GaAl2PAs2 (Cm) by DFT (r2SCAN) → lattice constant a 13.14 Å, lattice constant b 3.964 Å, lattice constant c 5.603 Å
TaNbC2 (P-6m2) by DFT-PBEsol → lattice constant a 3.680 Å, lattice constant c 4.389 Å, density 9.612 g/cm³, mean distance to the nearest neighbour 2.124 Å, shortest distance between two atoms 2.124 Å
HfZrTiSe6 (P312) by PBE+D3(BJ) → lattice constant a 6.321 Å, lattice constant c 5.969 Å, density 6.362 g/cm³, mean distance to the nearest neighbour 2.597 Å, mean spacing of the layers 5.969 Å
wurtzite AlP (P63mc) by DFT-PBE → lattice constant a 3.886 Å, lattice constant c 6.379 Å, density 2.307 g/cm³, mean distance to the nearest neighbour 2.381 Å, mean distance from Al to its 4 nearest neighbours 2.384 Å; vs lab value: AlP (zincblende, F-43m): density = 2.424 g/cm³ (calculated from unit cell)
ScTe (P63/mmc) by DFT (r2SCAN) → lattice constant a 4.138 Å, lattice constant c 13.76 Å; vs lab value: a = 4.097, c = 13.602 Å (293 K, diffraction)
wurtzite InN (P63mc), C substituting for N, 12.5% C by DFT (r2SCAN) → lattice constant a 3.555 Å, lattice constant c 5.778 Å, mean distance from the doped site to its 4 nearest neighbours 2.183 Å, change in volume per atom 1.134 %
TaN (P-62m) by DFT (LDA) → lattice constant a 5.148 Å, lattice constant c 2.876 Å, density 14.71 g/cm³, mean distance to the nearest neighbour 2.063 Å, shortest distance between two atoms 2.025 Å; vs lab value: a = 5.191, c = 2.906 Å (ε, hexagonal), density = 13800 kg/m³ (ε, hexagonal)
K2OsBr6 (Fm-3m) by DFT-PBEsol → lattice constant a 10.21 Å; vs lab value: a = 10.319 Å (single crystal, 250 K, single-crystal X-ray diffraction)
Mg4TeSe3 (R3m), As dopant on a Se site (As_Se) (site 1 of 3), under -3% of biaxial strain in the (0001) plane (on the ordered crystal's own axes), 1 in 12 by DFT-PBE → lattice constant a 4.197 Å, lattice constant c 43.76 Å, mean distance from the doped site to its 4 nearest neighbours 2.556 Å, change in volume per atom 0.695 %
Ta3S4 (C2/m) by DFT-PBE → lattice constant a 13.58 Å, lattice constant b 3.244 Å, lattice constant c 6.078 Å, density 9.092 g/cm³, mean distance to the nearest neighbour 2.482 Å, β of the conventional cell 113.8 °
CdZnTe2 (P3m1) by DFT-PBE → lattice constant a 4.513 Å, lattice constant c 7.459 Å
K2AlF5 (P4/mmm) by DFT-PBEsol → lattice constant a 5.905 Å, lattice constant c 3.701 Å, density 2.576 g/cm³, mean distance to the nearest neighbour 2.055 Å, mean distance from K to its 10 nearest neighbours 2.834 Å; vs lab value: a = 5.97, c = 3.7 Å (Cs2MnF5 structure type, tetragonal, powder); K2AlF5 (K2AlF5-3, orthorhombic Pbcn): density = 2.97 g/cm³ (single crystal, 293 K, X-ray density, single-crystal X-ray diffraction)
nevskite (BiSe) by PBE+D3(BJ) → lattice constant a 4.214 Å, lattice constant c 22.64 Å; vs lab value: a = 5.99 Å (298 K)
stannite Cu2MnSnS4 (I-42m), Br dopant on a S site (Br_S), 6.25% Br by DFT-PBE → lattice constant a 5.558 Å, lattice constant c 10.96 Å, mean distance from the doped site to its 4 nearest neighbours 2.784 Å, change in volume per atom 2.352 %
Mg4ZnO5 (C2/m) by DFT-PBEsol → lattice constant a 9.900 Å, lattice constant b 2.989 Å, lattice constant c 7.312 Å, density 4.280 g/cm³, mean distance to the nearest neighbour 2.102 Å, β of the conventional cell 119.5 °
AuGaTe2 (P3m1) by DFT-PBE → lattice constant a 4.517 Å, lattice constant c 7.241 Å
MoReS2Te2 (Imm2) by DFT (r2SCAN) → lattice constant a 7.014 Å, lattice constant b 7.348 Å, lattice constant c 10.33 Å
Sc3InN4 (R-3m), Zn dopant on an In site (Zn_In), 1 in 4 by DFT-PBEsol → lattice constant a 3.196 Å, lattice constant c 30.93 Å, mean distance from the doped site to its 6 nearest neighbours 2.287 Å, change in volume per atom -1.209 %
InGaAsSb (P3m1) by DFT-PBE → lattice constant a 4.366 Å, lattice constant c 7.245 Å, density 5.292 g/cm³, mean distance to the nearest neighbour 2.652 Å, shortest distance between two atoms 2.622 Å
AlB3P2Sb2 (Cmm2), Ge dopant on a B site (Ge_B) (next to 2 P and 2 Sb), 1 in 12 by DFT (r2SCAN) → lattice constant a 7.388 Å, lattice constant b 7.358 Å, lattice constant c 5.183 Å, mean distance from the doped site to its 4 nearest neighbours 2.543 Å, change in volume per atom 3.264 %
Ti3AlC2 (P63/mmc), P substituting for C, 8.33% P by DFT-PBE → lattice constant a 3.113 Å, lattice constant c 18.70 Å, mean distance from the doped site to its 6 nearest neighbours 2.316 Å, change in volume per atom 2.417 %
ZrTiN2 (R-3m), Pb dopant on a Ti site (Pb_Ti), 1 in 7 by DFT-PBEsol → lattice constant a 3.177 Å, lattice constant c 15.23 Å, mean distance from the doped site to its 6 nearest neighbours 2.399 Å, change in volume per atom 4.983 %
In2GaAlAs4 (I-4), Si dopant on an Al site (Si_Al), 1 in 4 by DFT-PBEsol → lattice constant a 5.910 Å, lattice constant c 11.65 Å, mean distance from the doped site to its 4 nearest neighbours 2.407 Å, change in volume per atom 0.469 %
TaInS2 (P3m1) by DFT-PBEsol → lattice constant a 3.272 Å, lattice constant c 8.718 Å
YSc2InN4 (I-4m2) by DFT-PBE → lattice constant a 4.680 Å, lattice constant c 9.334 Å
Ga3Al2As4Sb (R3m) by DFT-PBEsol → lattice constant a 4.074 Å, lattice constant c 49.96 Å
Ruddlesden–Popper Sr3V2O7, N dopant on an O site (N_O) (site 3 of 3), 7.14% N by DFT-PBEsol → lattice constant a 3.796 Å, lattice constant c 20.23 Å, mean distance from the doped site to its 2 nearest neighbours 1.842 Å, change in volume per atom 0.221 %
Ni8CO (P4/mmm) by DFT-PBEsol → lattice constant a 3.700 Å, lattice constant c 7.383 Å
Mg6S2Se3Te (P3m1), Sb dopant on a S site (Sb_S) (site 1 of 2), 1 in 6 by DFT-PBEsol → lattice constant a 4.213 Å, lattice constant c 20.69 Å, mean distance from the doped site to its 4 nearest neighbours 2.788 Å, change in volume per atom 2.070 %
tetragonal Ru2Si3 (P-4c2), Co dopant on a Ru site (Co_Ru) (6-fold site), 6.25% Co by DFT-PBEsol → lattice constant a 5.539 Å, lattice constant c 8.807 Å, mean distance from the doped site to its 6 nearest neighbours 2.359 Å, change in volume per atom -0.868 %
Mg2CdZnO4 (Pm), Bi substituting for Mg (site 2 of 2), 12.5% Bi by DFT-PBEsol → lattice constant a 5.357 Å, lattice constant b 3.381 Å, lattice constant c 5.924 Å, mean distance from the doped site to its 4 nearest neighbours 2.260 Å, change in volume per atom 4.020 %
sulvanite-type Cu3TaS4 (P-43m), Ni dopant on a Cu site (Ni_Cu), 1 in 12 by DFT-PBEsol → lattice constant a 5.430 Å, mean distance from the doped site to its 4 nearest neighbours 2.274 Å, change in volume per atom -0.594 %